Computed values

PtCo3Fe4 (#123), -2% (100) biaxial strain by PET-OMat-S (machine-learned potential) -> volume 12.1 Å³/atom
Sb4OSe4Te (#8) by PBE+D3(BJ) -> volume 26.4 Å³/atom
TiZrN (#65), uniaxial strain ∥ [010]: +1% by PET-OMAD-S (machine-learned potential) -> volume 13.9 Å³/atom
LuYO3 (#156) by r2SCAN -> volume 12.9 Å³/atom
ordered Cd0.375Zn0.625S (#156), uniaxial strain ∥ [1-100]: +1% by Stillinger-Weber (force field) -> volume 21.6 Å³/atom
FeCoNi2 (R3m), at 3 GPa by PET-OMat-S (machine-learned potential) -> volume 11.0 Å³/atom
ordered In0.5Al0.5Sb0.5As0.5 (#25) by MACE-MPA-0 (machine-learned potential) -> volume 29.4 Å³/atom
PdTi (#166) by AM05 -> volume 15.2 Å³/atom; vs experiment: PdTi (Pm-3m): volume = 16.08 Å³/atom (diffraction)